When a (010) slab of monoclinic Cu2ZnIn2S5 (space group Cm) is calculated with r2SCAN, the surface formation energy is 0.55 J/m².
We ran r2SCAN on Sc3Pd5 (space group Cmmm) and found that its ΔE_f is -0.90 eV atom⁻¹.
We ran r2SCAN on cubic Ti3NbC4 (space group Pm-3m) and found that its compression modulus is 278 GPa.
We ran HSE06+D3 on orthorhombic SrZrSe3 (space group Pnma) and found that its computed smallest direct gap is 0.61 eV, its volumetric mass density is 5.65 g/cc and its energy above the convex hull of competing phases is -14 meV/atom.
When wurtzite-stannite Cu2CdGeS4 (space group Pmn21) is calculated with perturbation theory (r2SCAN), the high-frequency dielectric constant ε_∞ used in the AMSET calculation is 7.9.
When cubic KOsO3 (space group Pm-3m) is calculated with Meep, on r2SCAN with the gap of HSE06, the extinction ratio of the wire-grid polariser at a wavelength of 193 nm is 5.8 dB and the wire grid polarizer transmission (193 nm) is 39 %.
We ran r2SCAN on the (201) surface of Ni5Ru2 (space group C2/c) and found that its E_vac − E_F is 5.05 eV.
When trigonal InAl2As3 (space group P3m1) is calculated with r2SCANh, of the electrons alone, at long wavelengths, the birefringence Δn is 0.017 and the refraction index is 2.963.
We ran r2SCAN on monoclinic Ba4Ta25O40 (space group P2/m) and found that its total magnetic moment per atom is 0.00 μB/atom.
When orthorhombic CaPdCu (space group Imma) is calculated with r2SCAN, the total magnetic moment per atom is 0.00 μB/atom.
We ran r2SCAN0 on SrCa3O4 (space group Pm-3m) and found that its mean atomic volume is 14.6 A^3/atom.
In the lab, MoS2 (P63/mmc) shows a bulk modulus of 53.4 GPa (powder, energy-dispersive synchrotron XRD in a diamond anvil cell). We ran r2SCAN+rVV10 on molybdenite (MoS2) (space group P63/mmc) and found that its compression modulus is 58 GPa.